First-principles data

- InAl2NP2 in P3m1, P = 8 GPa: PBEsol wavenumber of the lowest-lying optical phonon at the Brillouin zone centre (negative if imaginary) 57.07 1/cm, orientation-averaged phonon thermal conductivity at 300 K 27.49 W m⁻¹ K⁻¹, in-plane (⊥ c) lattice thermal conductivity at 300 K 32.01 W m⁻¹ K⁻¹, c-axis κ_lat at 300 K 18.46 W m⁻¹ K⁻¹, isotropic average of the lattice thermal conductivity tensor at 300 K in the absence of isotopic disorder 27.54 W m⁻¹ K⁻¹
- TiSn2S3Se3 in R3: MACE-MPA-0+D3(BJ) (machine-learned potential) volume per atom 22.3 A^3/atom
- ScNi4Ga in Cmmm: r2SCAN room-temperature resistivity 15.1 uOhm cm
- BiBr3 in C2/m: r2SCAN calculated VBM–CBM gap 3.06 eV
- FeP2 in I4/mcm: TM formation energy from the elements -0.21 eV atom⁻¹; vs measured: FeP2 (Pnnm): formation enthalpy -46 kcal/mol (298 K)
- Cu2GeSSe2 in Cmc21: PBEsol volume per atom 20.0 A^3/atom
- NaCl-type ScP: optB88-vdW volume per atom 18.7 A^3/atom; vs measured: volume 18.74 Å³/atom (diffraction)
- HgGa4Sb4Te in R3m, +2% uniaxial strain parallel to [11-20]: PET-OMat-S (machine-learned potential) strain energy per atom 2.139 meV atom⁻¹, σ (uniaxial, tension positive) 1.112 GPa
- ScBiS3 in R3c: r2SCANh calculated min. direct gap 2.491 eV
- Ga2AlInP4 in Amm2: PBEsol (remark: without LO-TO splitting) ω_max(Γ) 413 1/cm
- MgNi2Al in P4/mmm: MACE-MPA-0 (machine-learned potential) wavenumber of the lowest-lying optical phonon at the Brillouin zone centre (negative if imaginary) 142.7 1/cm
- kesterite Cu2ZnSnSe4 in I-4, +2% biaxial strain in the (001) plane: r2SCAN+D3(BJ)-ATM volume per atom 23.1 A^3/atom; vs measured: unstrained Cu2ZnSnSe4 (I-42m): volume 22.93 Å³/atom (diffraction)
- L10 CoPt in P4/mmm, -1.2% uniaxial strain parallel to [110]: BLYP net spin moment 1.13 μB per atom; vs measured: unstrained CoPt (P4/mmm): net moment 1.2 μB/atom
- Hf3V3C2N4 in P3m1: PBEsol (remark: without LO-TO splitting) ω_max(Γ) 663 1/cm
- Sc7InN8 in P4/mmm: PBEsol C44 155.4 GPa, ν_VRH 0.206, polycrystalline longitudinal elastic wave velocity vl 9.088 km/s, vt (polycrystal) 5.529 km/s, Debye temperature from elastic constants 809.5 K
- CoCuW2P4 in P-3m1: SevenNet-0 (machine-learned potential) (remark: without LO-TO splitting) ω_max(Γ) 369 1/cm
- defect chalcopyrite HgGa2S4: r2SCAN volume per atom 22.9 A^3/atom; vs measured: volume 22.21 Å³/atom (diffraction)
- Sc6TaVO2 in Fm-3m: r2SCAN net spin moment 0.31 μB per atom
- monoclinic GaTe in C2/m: TM calculated min. direct gap 1.183 eV; vs measured: band gap 1.8 eV (0 K)
- Ti2Ru6B in Fm-3m: SevenNet-0 (machine-learned potential) volume per atom 13.8 A^3/atom
- BNbO4 in F-43m, +2% biaxial strain in the (001) plane, other dimensions held: r2SCAN+D3(BJ) strain energy per atom 12.81 meV atom⁻¹, average in-plane normal stress (+ tensile, − compressive) 5.427 GPa
- HfSn3O8 in P-4m2, -1.5% uniaxial strain along [001], other dimensions held: rMS-RPBEl strain energy per atom 2.673 meV atom⁻¹, σ (uniaxial, tension positive) -3.177 GPa
- Na2NbO3F in I4mm: r2SCAN volume per atom 13.3 A^3/atom
- full-Heusler HfRu2Sn: r2SCAN volume per atom 16.4 A^3/atom
- Hg2ZnSeTe2 in I-4m2: HISS calculated VBM–CBM gap 0.80 eV
- BaRu in P63/mmc: LAK formation energy from the elements 0.32 eV atom⁻¹
- BaCdMgTe3 in Cmcm: PBEsol directional harmonic mean hole mass ⟨1/mh*⟩⁻¹ 0.493 m_e, Voigt–Reuss–Hill shear modulus 14.02 GPa, isotropic Young's modulus in the Voigt–Reuss–Hill (VRH) scheme 36.91 GPa, ν_VRH 0.317, polycrystalline longitudinal elastic wave velocity vl 2.994 km/s
- AgAlTe2 in I-42d, +0.8% uniaxial strain along [110]: r2SCAN static relative permittivity 9.5
- W3N in P6322: HSEsol calculated VBM–CBM gap 0.00 eV
- In3GaAsSb3 in R3m: LDA C44 22.71 GPa, ν_VRH 0.289, HV (empirical estimate) 3.758 GPa, polycrystalline longitudinal elastic wave velocity vl 3.814 km/s, vt (polycrystal) 2.076 km/s, Debye temperature from elastic constants 220.2 K
- Rh3Co in Pm-3m: OFR2 volume per atom 13.0 A^3/atom
- PbCdS2 in P3m1: r2SCAN+rVV10 (remark: without LO-TO splitting) ω_max(Γ) 338 1/cm